formula & space group & method & result & expt. \\
\hline
post-perovskite CaPtO$_3$ & - & r2SCANh & volume 11 Å³ per atom & volume = 11.40 Å³/atom (diffraction) \\
zinc blende ZnTe & - & HSEsol & theoretical band gap 2.2 eV & band gap = 2.26 eV (298 K) \\
sodalite-type Ca$_4$Al$_6$WO$_{16}$ & I$\bar{4}$3m & LAK & lattice constant a 9.381 Å & a = 9.29 Å (diffraction) \\
L12 FeNi$_3$ & - & vdW-DF-cx & bulk modulus 220 GPa & - \\